HSE06@PBE gives the (110) surface of stishovite (SiO2) (space group P42/mnm) (11.9 Å film) an ionization energy of 9.3 eV. Experiment gives SiO2 (amorphous) an ionisation energy of 9.4 eV.
LDA (VWN) gives niobium at the molybdenum position (Nb_Mo) (next to 8 Al and 4 Mo) in Al5Mo3 (space group Pmmm, No. 47) (8.33% Nb) a DOS within ~0.4 eV of EF of 0.632 states/eV per atom.
vdW-DF-cx predicts that a sheet of SSeW (space group P3m1, No. 156) (2 layers) has a computed band gap of 1.1 eV. In experiments on SSeW (P3m1), the optical gap is 1.89 eV (film, 1 layer, 4 K, reflectance contrast and photoluminescence).
HSE06@PBE predicts that a neutral zirconium-on-germanium antisite (Zr_Ge) (site 1 of 2) in Ge2HfO8Zr (space group I-4, No. 82) (24-atom cell) has a computed largest energy gap near the Fermi level of 6.001 eV and a computed energy gap between occupied and unoccupied states of 6.001 eV.
DFT-PBE gives the (010) surface of VCoCu (space group Imm2) (10.5 Å film) a workfunction of 4.1 eV.
DFT-PBEsol gives Li2CdGeO4 (space group Pmn21) an E_f of -1.8 eV/atom.
DFT-r2SCAN gives lead at the tantalum position (Pb_Ta) in ordered Ta0.5Nb0.5C (space group P3m1, No. 156) (1 in 9) a DOS within ~0.4 eV of EF of 0.535 states/eV per atom.
DFT-r2SCAN predicts that AgPt4 (space group P-1, No. 2) (remark: doubtful) has a DOS within ~0.4 eV of EF of 1.095 states/eV per atom.